Computed values

| Compound | Space group | System | expt. | Functional | Remark | Result |
|---|---|---|---|---|---|---|
| ScPd₂CuGa₂ | P3̄m1, trigonal | - | - | PET-OMat-S (machine-learned potential) | - | second-order elastic constant C44 16.11 GPa; Poisson's ratio (Hill) 0.406; longitudinal sound velocity vl (polycrystalline) 4.213 km s⁻¹; transverse wave speed cT in a polycrystalline solid 1.676 km s⁻¹; ΘD (elastic) 224.7 K |
| GaAlB₂N₄ | Pm, monoclinic | - | - | HSE | - | calculated minimum vertical band gap 5.488 eV |
| Ti2Hf5C7 | R3m | - | - | HSE | without LO-TO splitting | top zone-centre optical mode 774 cm-1 |
| Mg₃HgRhNi | C2, monoclinic | - | - | r²SCAN | - | B0 52 GPa |
| α-calcium | - | - | volume 43.63 Å³/atom (299 K, diffraction) | LDA | - | atomic volume 38.0 Å3/atom |
| K₂NaLiZn₂Te₄ | C222, orthorhombic | - | - | PET-OMat-S (machine-learned potential) | - | atomic volume 31.0 Å3/atom |
| VMn₃Ga₂C₂ | P3m1, trigonal | - | - | HSE | - | calculated Eg 0.00 eV |
| CuCdAlSe3 | Cm | - | - | TASK | doubtful | mh* (harmonic average over directions) 0.891 m_0 |
| anatase HfO2 | I41/amd | -2% uniaxial strain along [001] | unstrained HfO2 (monoclinic, P21/c): smallest direct gap 5.61 eV (powder, 300 K, diffuse reflectance) | PBE0 | - | calculated minimum vertical band gap 7.036 eV |
| MgCl2 | I-42d | - | MgCl2 (R-3m): refractive index 1.59 (298 K) | HSE06+BSE | - | binding energy of the lowest zero-momentum exciton 1.360 eV; energy of the lowest optically active exciton 5.508 eV; n at 589 nm including e–h interaction 1.683 |
| AlGa₃Sb₂Bi₂ | Fmm2, orthorhombic | - | - | MACE-MPA-0 (machine-learned potential) | - | atomic volume 31.3 Å3/atom |
| GaSc₄N₅ | I4̄, tetragonal | - | - | optPBE-vdW | - | electron effective mass 1.85 m_0 |
| W₂RuIr | I4/mmm, tetragonal | - | - | HSE | - | density of states N(E) averaged over approximately EF ± 0.2 eV 0.560 states/eV per atom; Fermi-surface average of vF 7.450 10⁵ m/s |
| NbCu₂ | I4/mmm, tetragonal | - | - | RPA@r2SCAN | - | E_f 0.08 eV per atom |
| MoBiAs | C2/m, monoclinic | - | - | LDA | - | minimum optical phonon frequency ω_min at the Γ point (imaginary modes negative) 55.34 cm-1 |
| Ti₃C₂As | P6₃/mmc, hexagonal | - | - | PET-OMat-S (machine-learned potential) | - | VRH shear modulus G 111.6 GPa; E_VRH 279.3 GPa; second-order elastic constant C11 315.4 GPa; second-order elastic constant C12 124.8 GPa; second-order elastic constant C13 119.8 GPa; second-order elastic constant C33 326.5 GPa |
| MgHfF6 | C2/m | - | - | SevenNet-0 (machine-learned potential) | doubtful | B0 81 GPa |
| Ca₃Mg₂Cu₂As₄ | P3̄m1, trigonal | - | - | PET-OMat-S (machine-learned potential) | - | atomic volume 21.7 Å3/atom |
| tin(IV) selenide (SnSe₂) | I4̄2d, tetragonal | - | - | GGA-PBEsol | doubtful: it relaxed to a cell whose proportions differ from the given one's by over 8% | minimum optical phonon frequency ω_min at the Γ point (imaginary modes negative) 28.71 cm-1 |
| WC-type niobium mononitride | P6̄m2, hexagonal | - | - | r²SCAN | - | minimum optical phonon frequency ω_min at the Γ point (imaginary modes negative) 520.3 cm-1 |
| Ag10PtAu | Fmmm | -1.5% biaxial strain in the (100) plane | - | r²SCAN | - | lattice constant a 5.831 Å; lattice constant b 8.159 Å; lattice parameter c 17.01 Å; ρ 12.07 g cm⁻³; avg. NN distance rNN 2.826 Å; minimum first-shell coordination distance d_min of Au 2.849 Å |
| IrGa₂ | Immm, orthorhombic | - | - | r²SCAN | - | E_f -0.43 eV per atom |
| YScIn₂N₄ | P2/m, monoclinic | - | - | GGA-PBEsol | - | B0 183 GPa |
| Ga₃AsSb₂ | P3̄m1, trigonal | at the lattice parameters of In₃AsSb₂ | - | r²SCAN | - | density of states N(E) averaged over approximately EF ± 0.2 eV 0.580 states/eV per atom |